{"formula": "BaAl2Si3O4N4", "sg": "Cmc21, No. 36", "measured": "volume = 13.14 Å³/atom (298 K, diffraction)", "xc": "r²SCAN", "volume [Å3/atom]": 13}